Simulation summary

orthorhombic BaCaTi2O6 (Cmcm, orthorhombic) | MACE-MPA-0 (machine-learned potential) | ΔHf: -3.22 eV per atom
orthorhombic Ba3ZrSn2O9 (Cmmm, orthorhombic) | DFT (PBEsol) | ΔHf: -2.72 eV per atom
In2GaN2Sb (Imm2) | PET-OMat-S (machine-learned potential) | ΔHf: 0.07 eV per atom
orthorhombic SnGe3Te4 (Cmmm, orthorhombic) | PET-OMat-S (machine-learned potential) | ΔHf: -0.12 eV per atom
KLaTi2O6 (Pmm2) | vdW-DF-cx (remark: doubtful: it includes the strain energy of another functional's geometry) | ΔHf: -3.47 eV per atom
monoclinic ZrTa2NbN4 (P2/m, monoclinic) | PW91 | ΔHf: -1.37 eV per atom
tetragonal SnGePb14 (P-4m2, tetragonal) | DFT (PBE) | ΔHf: 0.25 eV per atom
W3MoS4Te4 (P3m1) | PET-OMat-S (machine-learned potential) (remark: doubtful: it includes the strain energy of another functional's geometry) | ΔHf: -0.41 eV per atom
trigonal La3ScO6 (P3m1, trigonal) | MACE-MPA-0 (machine-learned potential) | ΔHf: -3.52 eV per atom
hexagonal WC (P63mc, hexagonal) | DFT (PBEsol) | ΔHf: 0.53 eV per atom [lab value: WC (simple hexagonal metal sublattice, P-6m2): formation enthalpy -41 kJ/mol (298 K)]
chalcopyrite ZnGeAs2 | SevenNet-l3i5 (machine-learned potential) | ΔHf: -0.17 eV per atom [lab value: formation enthalpy -73.2 kJ/mol]
ScZn2Te3Cl (P-6m2) | DFT (PBEsol) | ΔHf: -0.60 eV per atom
InGa3Al2Sb6 (P3m1) | r2SCAN meta-GGA (remark: doubtful: it includes the strain energy of another functional's geometry) | ΔHf: -0.24 eV per atom
trigonal HfSSe (P3m1, trigonal) | PBE+D3(BJ) | ΔHf: -1.52 eV per atom
cubic GaBSF4 (F-43m, cubic) | SevenNet-0 (machine-learned potential) | ΔHf: -1.72 eV per atom
alpha-MgH2 | r2SCAN meta-GGA | ΔHf: -0.26 eV per atom [lab value: formation enthalpy -75.3 kJ/mol (rutile)]
hexagonal NiCu2Sn (P-6m2, hexagonal) | DFT-LDA | ΔHf: 0.30 eV per atom [lab value: NiCu2Sn (alloy, Fm-3m): formation enthalpy -56.39 kJ/mol (298 K, tin solution drop calorimetry)]
rhombohedral LaLuAl2O6 (R32, rhombohedral) | revTPSS (remark: doubtful: it includes the strain energy of another functional's geometry) | ΔHf: -3.37 eV per atom
hexagonal Ni6Sn4C (P63/mmc, hexagonal) | DFT (PBE) | ΔHf: -0.13 eV per atom
rhombohedral Sc3YAlN5 (R3m, rhombohedral) | PET-MAD-S 1.6 (machine-learned potential) | ΔHf: -1.93 eV per atom
monoclinic Zr7NbN8 (C2/m, monoclinic) | DFT (PBEsol) | ΔHf: -1.87 eV per atom
tetragonal Sr2MgReS6 (I4/m, tetragonal) | MACE-MPA-0 (machine-learned potential) (remark: doubtful: it relaxed to a cell whose proportions differ from the given one's by over 8%) | ΔHf: -1.06 eV per atom
GaSb | DFT (PBEsol) | ΔHf: -0.12 eV per atom [lab value: formation enthalpy -42 kJ/mol, or -0.218 eV/atom (cubic)]
monoclinic ZrTaSi2 (P21/m, monoclinic) | RPBE (remark: doubtful: it includes the strain energy of another functional's geometry) | ΔHf: -0.62 eV per atom
tetragonal TaVN (P4/nmm, tetragonal) | DFT (PBEsol) (remark: doubtful: it includes the strain energy of another functional's geometry) | ΔHf: -0.97 eV per atom
LuInSn (Imma) | DFT (PBE) | ΔHf: -0.19 eV per atom
rhombohedral PbSnSeTe (R3m, rhombohedral) | DFT (PBEsol) | ΔHf: -0.40 eV per atom
YBi2 (Cmce) | PW91 (remark: doubtful: it includes the strain energy of another functional's geometry) | ΔHf: -0.57 eV per atom
Ba3In2O3Se3 (Imm2) | DFT (PBEsol) | ΔHf: -1.62 eV per atom
tetragonal TeSe (I4/mmm, tetragonal) | DFT (PBEsol) | ΔHf: 0.04 eV per atom
trigonal W2SSe3 (P3m1, trigonal) | rSCAN (remark: doubtful: it includes the strain energy of another functional's geometry) | ΔHf: -0.69 eV per atom
tetragonal HfNb3S8 (I-42m, tetragonal) | AM05 (remark: doubtful: it includes the strain energy of another functional's geometry) | ΔHf: -0.84 eV per atom